Simulation summary

Crystal, Symmetry, System, Theory, Remark, Result, measured
Al2AsSb, I-42d, "Ga substituting for Al, 1 in 20", PBEsol, -, substitutional energy 0.15 eV, -
BiInS3, Pnma, -, PBEsol, -, calculated E_gap 1.37 eV, "BiInS3 (Pnma): band gap 1.3 eV (film, 500 nm, optical absorption)"
BaPtAuAs2, Cmme, "Rb(Ba), 1 in every 6 substituted", r2SCAN+SOC, doubtful: it includes the strain energy of another functional's geometry, substitutional energy 2.30 eV, -
BaCu6As2, P4/mmm, "P(As), 1 in every 8 substituted", rev-vdW-DF2, -, DOS within ~0.4 eV of EF 0.300 states/eV per atom, -
PdSnF6, R-3, "V substituting for Sn, 1 in 4", r²SCAN, -, lattice parameter along the a axis 5.155 Å; c 14.40 Å; average distance from the dopant site to its 6 nearest neighbors 1.841 Å; relative variation of the volume per atom -5.644 %, -
Ti2VO6, P42/mnm, "H(i)⁰, supercell size: 36 atoms, reference: pure elements", HSE06, doubtful: it includes the strain energy of another functional's geometry, energy of formation 1.57 eV, -
YSc5Ga2N8, Cm, "Zn substituting for Ga (6-fold site), 1 in 6", r²SCAN, -, lattice parameter along the a axis 13.92 Å; lattice constant b 3.198 Å; c 10.57 Å; average distance from the dopant site to its 6 nearest neighbors 2.303 Å; relative variation of the volume per atom 0.390 %, -
BiCoO3, Pnma, "Bi(Co)⁰, calculated in a cell of 40 atoms", PBEsol, -, DOS within ~0.4 eV of EF 0.454 states/eV per atom; degree of spin polarisation around EF 1.48 %; total spin magnetic moment of the cell 0.699 μ_B; max. atomic spin moment ms 0.141 μ_B, -
Hf4S7Se, Cm, "sheet, 1 layer", r2SCAN+rVV10, -, ΔEf -1.77 eV atom⁻¹, -
In3GaSb4, Cm, -, HSE06, -, calculated energy separation between the highest filled and lowest empty states 0.190 eV, -
Au8Cu4Bi, C2/m, "Va(Au)⁰ (site 2 of 4), calculated in a cell of 26 atoms", PBEsol, -, DOS within ~0.4 eV of EF 0.368 states/eV per atom, -
Nb2ZnAl3, P63/mmc, "(10-10) slab, slab thickness = 13.3 Å", PBEsol, -, surface energy 2.05 J/m^2, -
CaIn3Bi2, C2/c, "(001) slab, slab thickness = 8.9 Å", r²SCAN, "doubtful: the cells may differ in a second way, such as a distortion that only some of them made, so their differences needn't come from the stated change", surface energy 0.32 J/m^2, -
Sc3In3Ga2N8, Pm, "Al(In) (site 3 of 3), 1 in every 6 substituted", PET-OMAD-S (machine-learned potential), -, substitutional energy -2.77 eV, -
MoWS2Te2, P-6m2, "Bi substituting for Mo, 1 in 4", LDA, doubtful: it includes the strain energy of another functional's geometry, substitutional energy 3.34 eV, -
Ba2GeTe2F2, P-4m2, "Te(Ge)⁰, calculated in a cell of 28 atoms", r²SCAN, -, average outward movement of the atoms coordinating the defect site 0.172 Å; greatest distance moved by any host atom 0.201 Å, -
Sn4PtSe10, P-3m1, "Se(i)⁰, supercell size: 45 atoms, reference: pure elements", HSE06, doubtful: it includes the strain energy of another functional's geometry, energy of formation 1.71 eV, -
GaAl2N2P, P3m1, "C(N) (site 1 of 4), x_C = 25%", WC, -, DOS within ~0.4 eV of EF 0.138 states/eV per atom, -
BaPdI4O12, P1, "Sn(I) (site 3 of 4), x_Sn = 12.5%", r²SCAN, -, total spin magnetic moment of the cell 1 μ_B; max. atomic spin moment ms 0.387 μ_B, -
ScZrRh2, Fm-3m, -, PET-OMat-S (machine-learned potential), -, V/N 17.4 Å3/atom, -
Ta2Nb4C3, Cm, "Mo substituting for Nb (site 4 of 4), 1 in 12", r²SCAN, -, substitutional energy 0.69 eV, -
CsCaMnCl6, C2, "(100) slab, slab thickness = 10.4 Å", PBEsol, -, magnetic moment 0.44 μB/atom, -
Tl3SeF, P21/m, "(010) slab, slab thickness = 4.2 Å", BEEF-vdW, -, electron affinity 2.56 eV, -
LaZrSbO6, P312, "(11-20) slab, slab thickness = 8.1 Å", r2SCAN+D3(BJ)-ATM, -, surface energy 1.45 J/m^2, -